crystal; space group; system; theory; remark; result; experimental value
wurtzite InN; P63mc; -2.25% biaxial strain in the (11-20) plane, other dimensions held; PBE; without LO-TO splitting; highest Γ-point phonon frequency 573 cm-1; InN (F-43m): highest zone-centre phonon = 457 cm⁻¹ (film, Raman scattering)
trigonal PbHgZnTe3; #156; -; PBE; -; "ρ_calc 6.305 g/cm^3; mean nearest-neighbour (NN) spacing 2.832 Å; unit-cell parameter a 4.571 Å; c lattice constant 12.46 Å; average Pb-site bond length (4 nearest neighbors) 3.164 Å"; -
trigonal GaAlBP3; #156; -; PET-MAD-S 1.6 (machine-learned potential); -; lowest zone-center optical phonon frequency (negative if imaginary) 59.79 cm-1; -
rhombohedral TlVC2; #160; -; PBE; -; lowest zone-center optical phonon frequency (negative if imaginary) 104.1 cm-1; -